DFT results

DFT (LDA) run on cubic SrTiO₃ finished: theoretical band gap = 1.80 eV; vs experiment: band gap = 3.3 eV (perovskite)
GFN1-xTB (tight binding) run on Ge₃Si (No. 12), under biaxial strain of -1% in the (001) plane finished: theoretical band gap = 0.00 eV
DFT-PBEsol run on Ti₂Pt₂SiGe (No. 115), -1.2% [100] uniaxial strain finished: theoretical band gap = 0.81 eV
DFT-PBE run on ScNbGa₄ (No. 22) finished: theoretical band gap = 0.00 eV
rSCAN run on InGaPSb (No. 25), -2.4% biaxial strain parallel to (001), zero out-of-plane strain finished: theoretical band gap = 0.00 eV
DFT-PBE run on LaCuO₂ (No. 166), with the lattice vectors of YCuO₂ finished: theoretical band gap = 2.60 eV
DFT-PBE run on cubic KBH₄ (No. 216) finished: theoretical band gap = 6.19 eV
DFT-PBE run on Cd3In2SnO8 (Cm) (remark: doubtful: the gap is so narrow that the bands may be crossed or inverted) finished: theoretical band gap = 0.12 eV
hybrid DFT (HSE06) run on ZrSSe (No. 156) finished: theoretical band gap = 1.19 eV; vs experiment: ZrSSe (alloy, P-3m1): band gap = 1.32 eV (optical absorption)
GW (G0W0@PBEsol) run on BaMg₂P₂ (No. 164) finished: theoretical band gap = 1.84 eV
HSE06@PBE run on WMoS₂Se₂ (No. 187), +3% biaxial strain parallel to (0001), zero out-of-plane strain finished: theoretical band gap = 0.62 eV; vs experiment: WMoS2Se2 (alloy, P63/mmc): optical gap = 1.74 eV (nanostructure, UV-Vis absorbance)
PBEsol+D3 run on CsCdI₂Br (No. 47), +2.4% [010] uniaxial strain finished: theoretical band gap = 1.28 eV
PBE0@PBE run on Ge₂Si (No. 119) finished: theoretical band gap = 1.57 eV
HSE06@PBE run on Li₂TaNbO₆ (No. 146), +4.5% biaxial strain parallel to (0001), zero out-of-plane strain finished: theoretical band gap = 5.86 eV
DFT (LDA) run on RbCdF₃ (No. 221) finished: theoretical band gap = 2.88 eV
AM05 run on Sb4AlP2As3 (I-4m2), on the lattice of In4AlP2As3 finished: theoretical band gap = 0.00 eV